DFT results

With r2SCAN+rVV10, we obtain for V_Cu (q = 0) in Hf4PdCu in P4/mmm a ΔM_tot per vacancy of 0.00 Bohr magnetons.

With DFT (r2SCAN), we obtain for the (100) surface of MgGaAl in Pnma an electron work function of 3.52 eV.

Calculations on Tb2MgS4 in Fd-3m with DFT (r2SCAN) yield an ionisation energy of a hydrogen-like donor of 48.52 meV, an effective donor Bohr radius aD of 11.8 Å and a static relative permittivity εr screening a point charge of 12.6.

Calculations on N vacancy in MgCN2 in R-3m with the study of a defect in DD-RSH-CAM (with r2SCAN+rVV10's lattice and size correction) yield a DD-RSH-CAM depth of the anion-vacancy donor level below the CBM of 1.76 eV, an acceptor charge transition level (CTL) of the defect above EV in DD-RSH-CAM of 5.40 eV and a deepest defect level from the nearest band edge (DD-RSH-CAM) of 1.76 eV.

Calculations on Pa2GeO6 in P-1 with r2SCAN+rVV10 yield a cell volume per atom of 14.0 Å³/atom.

Calculations on Sc5ZrN4 in P-3m1 with r2SCAN+rVV10 yield a cell volume per atom of 13.9 Å³/atom.

With r2SCAN+rVV10, we obtain for KNaSrTeI2 in Ibam a volumetric mass density of 3.88 g/cm3, a formation energy ΔEcp relative to the most competing phases of 44 meV per atom and a cohesive energy of the solid of 3.25 eV atom⁻¹.

With the study of a defect (r2SCAN, against HSE06's band edges, with one trapped carrier's self-interaction removed), we obtain for Mg on Al's site in MgAl2O4 spinel in Fd-3m a defect formation energy at mid-gap under the most favorable growth conditions of -0.20 eV.

With r2SCAN+rVV10, we obtain for Cu5Sn4Bi2 in P-3m1 an enthalpy of formation of 0.04 eV atom⁻¹.

Calculations on ordered Na3Sb0.5P0.5 in I4_1/amd with r2SCAN+rVV10 yield a net magnetization of 0.00 μB/atom.

With DFT (r2SCAN), we obtain for monoclinic Nb6C5 in C2/m a B0 of 256 GPa.

Calculations on CsZr2N3 in I4/mmm with DFT (r2SCAN) yield a volumetric mass density of 5.98 g/cm3, a formation energy ΔEcp relative to the most competing phases of 25 meV per atom and a cohesive energy of the solid of 5.81 eV atom⁻¹.

Calculations on Sr2LaCuNi2Te2O12 in P2_1 with r2SCAN+U yield a volumetric mass density of 6.16 g/cm3 and a formation energy ΔEcp relative to the most competing phases of 82 meV per atom.

Calculations on the (010) surface of Ba2BeIn2Se6 in Cc with r2SCAN+rVV10 yield a surface energy of 0.45 J/m^2.

Calculations on Cd(OH)F in P6_3mc with r2SCAN+rVV10 yield a shear modulus G of 14 GPa and an E of 40 GPa.

Calculations on V_Cd (q = 0) in Cu2Cd2Zn5GeS10 in C2 (cadmium-rich environment) with r2SCAN+rVV10 yield a ΔEf of 2.37 eV.

With DFT (r2SCAN), we obtain for LuNb4O8 in P-6m2 a net magnetization of 0.00 μB/atom.

Calculations on Sr7AuSc16Se32 in C2/m with HSEsol yield a calculated E_gap of 0.00 eV.

Calculations on BaSc3Os2Ge in P4/nmm with DFT (r2SCAN) yield a shear modulus G of 34 GPa and an E of 88 GPa.

With DFT (r2SCAN), we obtain for the (010) facet of KZn4P3 in Cmcm a surface energy of 0.36 J/m^2.

Calculations on the (001) surface of Sc2NiAl4Ge2 in I4/mmm (no spin) with DFT (r2SCAN) yield a surface energy of 1.13 J/m^2.

Calculations on Ca2Zr3O8 in R-3m with DFT (r2SCAN) yield a cell volume per atom of 14.4 Å³/atom.

Calculations on the (131) facet of Sm2HfN3 in C2/m with DFT (r2SCAN) (remark: on (131), with the saddle 0.31 eV below the gas) yield an activation barrier Ea for dissociative adsorption of NH3(g) calculated with the r2SCAN functional of 0.00 eV.

With DFT (r2SCAN), we obtain for Cs3CoFeWN4 in P-1 a volumetric mass density of 5.23 g/cm3, a formation energy ΔEcp relative to the most competing phases of 121 meV per atom and a cohesive energy of the solid of 4.17 eV atom⁻¹.

Calculations on ZnSiF6 in R-3 with r2SCAN+rVV10 yield a calculated E_gap of 6.81 eV.

Experiment gives NbTe2 (C2/m) a band gap of 0 eV (a metal, no gap). With hybrid DFT (HSE06), we obtain for 2H-NbTe2 in P63/mmc a calculated E_gap of 0.00 eV.

With DFT (r2SCAN), we obtain for Ba2SrH6 in P-62m a cell volume per atom of 16.9 Å³/atom.

With DFT (r2SCAN), we obtain for the (001) facet of ordered ZrGe0.5Si0.5Te in P-4m2 a surface energy of 0.07 J/m^2.

Calculations on Ti2Nb4N3Cl6 in C2/m with r2SCAN+D4 yield a volumetric mass density of 4.82 g/cm3, a formation energy ΔEcp relative to the most competing phases of 76 meV per atom and a total DOS at the Fermi energy of 0.34 per eV per atom.

Calculations on In8As7NS32 in P-4 with r2SCAN+rVV10 yield a net magnetization of 0.00 μB/atom.

Measurements on GaAsO4 (P3121) find a volume of 13.63 Å³/atom (293 K, diffraction). Calculations on GaAsO4 in I4_1md with DFT (r2SCAN) yield a cell volume per atom of 9.5 Å³/atom.

With hybrid DFT (HSE06), we obtain for KGaSe2 in I4/mcm an enthalpy of formation of -1.06 eV atom⁻¹.